Computed values

LiEuN [P42/mmc] was studied in r2SCAN meta-GGA, where its shear modulus G equals 34 GPa and its Young's modulus (Y) equals 88 GPa.
the Mg6Pd5HfBr36(10-12) surface [P321] was studied in r2SCAN meta-GGA, where its γ_surf equals 0.2 J/m2.
Hf26Fe [I23] was studied in r2SCAN meta-GGA, where its E_form equals 0.1 eV/atom.
Hg2In8SnSe3S13 [R3m] was studied in r²SCAN+rVV10, where its shear modulus G equals 23 GPa and its Young's modulus (Y) equals 61 GPa.
Within HSE06 hybrid DFT, Tm4Si2O7S3 [I41/amd] (remark: 4f levels left out) is found to have a calculated minimum direct band gap of 3.65 eV.
AlO(OH) [R3m] was studied in HSE06 hybrid DFT, where its calculated minimum direct band gap equals 8.05 eV.
Within r2SCAN meta-GGA, Lu2Zn6Th2O6S7 [P-4m2] is found to have a volume per atom of 18 A^3/atom.
Within the study of adsorption in HSE06 (starting from r²SCAN's structures), the NaCa3CeV3O13(010) surface [P-1] is found to have a H adsorption energy (HSE06) of -1.47 eV.
Within r²SCAN+U, UVO5 [Pbcm] is found to have a net magnetization of 0.0 Bohr magnetons per atom.
Within HSE06 hybrid DFT, MnU2O6 [Immm] is found to have a volume per atom of 12 A^3/atom.
Within r2SCAN meta-GGA, Ca2PaN3 [C2/c] is found to have a calculated E_g of 2.1 eV.
Within the study of a defect in HSE06 (with r²SCAN+rVV10's lattice and size correction), the point defect H_i in Be2SnSiAs4 [P2221] is found to have a HSE06 donor ionization energy of 0.76 eV, a defect acceptor charge transition level (CTL) relative to E_V from the HSE06 hybrid functional of 0.61 eV, a HSE06 ionization energy of the deepest defect level, measured from the nearer band edge of 0.61 eV and a H⁺ interstitial formation energy at the valence band edge with respect to gas-phase H2 (HSE06 hybrid functional) of 1.46 eV.
strontium metatantalate [Pbcn] was studied in HSE06 hybrid DFT (remark: without LO-TO splitting), where its maximum zone-center phonon frequency (no LO-TO splitting) equals 922 cm⁻¹.
Within r²SCAN+rVV10, the (001) surface of Ag2CdSnSe3S [Cm] (remark: may be polar) is found to have a γ_surf of 0.9 J/m2.
Within HSE06+D3, PtTeO3 [Pnma] is found to have an E_form of -0.7 eV/atom.
Within HSEsol, alpha-anhydrous zinc sulfate is found to have a net magnetization of 0.0 Bohr magnetons per atom.
Within r2SCAN meta-GGA, Li4Ir3Al5 [Imm2] is found to have a shear modulus G of 60 GPa and a Young's modulus (Y) of 155 GPa.
Fe3Al2Si3 [P-4n2] was studied in r2SCAN meta-GGA, where its E_form equals -0.2 eV/atom.
zircon-type hafnium orthosilicate was studied in r2SCAN meta-GGA, where its volume per atom equals 11 A^3/atom. In the lab, HfSiO4 (I41/amd) shows a volume of 10.73 Å³/atom (diffraction).
BaNi2(AsO4)2 [R-3] was studied in r²SCAN+U+rVV10, where its calculated density equals 5.39 g/cm3 and its decomposition energy (negative if stable) equals -24 meV per atom.
LiCuAlBS4 [Pc] was studied in r2SCAN meta-GGA, where its calculated density equals 2.93 g/cm3, its decomposition energy (negative if stable) equals 27 meV per atom and its cohesive energy (E_coh) equals 4.31 eV/atom.
MgHgTe2 [P3m1] was studied in r²SCAN+rVV10, where its bulk modulus B equals 40 GPa.
In3AsP2 [Cc] was studied in r²SCAN+rVV10, where its shear modulus G equals 32 GPa and its Young's modulus (Y) equals 83 GPa.
Within r²SCAN+U+rVV10, the Cs2Cu3O4(0001) surface [R-3m] is found to have a γ_surf of 0.2 J/m2.
Within r²SCAN+U, Ba5V3O13 [P-3] is found to have a calculated density of 4.73 g/cm3.
Cu3VTe2S2 [Cmm2] was studied in r²SCAN+rVV10, where its shear modulus G equals 26 GPa and its Young's modulus (Y) equals 65 GPa.
Within r2SCAN meta-GGA, spinel trinickel tetraselenide is found to have a net magnetization of 0.1 Bohr magnetons per atom.
Within r²SCAN+rVV10, NaNb8In [P4mm] is found to have a net magnetization of 0.0 Bohr magnetons per atom.
Mn4Rh3Te4 [P-43m] (double counting: fixed, kelvin: 600) was studied in r²SCAN+DMFT at 600 K with a fixed double counting, where its magnetic-ion share of the DMFT DOS at the gap edge where that share is smaller (0 if gapless or if a wide band sets the gap) equals 0.00 %.
the Nb2Co3Al(10-13) surface [P63/mmc] was studied in r2SCAN meta-GGA, where its γ_surf equals 2.5 J/m2.
Within r2SCAN meta-GGA, Mg2CdZn2S5 [P21] is found to have a volume per atom of 22 A^3/atom.
Within r²SCAN's harmonic phonons, and in part a learned potential's expansion of a structure that it relaxed and DFT didn't, calcium-ferrite-type CaGa2O4 is found to have a zero-point correction to E_g calculated with r2SCAN phonons of -588 meV, a band-gap shift ΔE_g at 300 K from the static-lattice value, using r2SCAN phonons of -715 meV and a band gap temperature coefficient near 300 K (r2SCAN phonons) of -0.861 meV/K.